DFT results

| compound | symmetry | functional | result | experiment |
|---|---|---|---|---|
| Sn knocked out of GaAs at +1.5% strain | - | PBEsol Born-Oppenheimer dynamics with relativistic knock-on kinematics | threshold electron energy E_th for atomic displacement 367 keV | - |
| Ni2Cu2Be3Ge | P4/mmm, No. 123 | r2SCAN | formation energy per atom -0.15 eV atom⁻¹ | - |
| Nb2Sn5 | P-1, No. 2 | r2SCAN+rVV10 | elastic bulk modulus 98 GPa; modulus of rigidity 44 GPa; tensile modulus 114 GPa | - |
| SiS2 | Pmna, No. 53 | r2SCAN | mean atomic volume 24.5 Å³ per atom | SiS2 (I-42d): volume = 21.34 Å³/atom (diffraction) |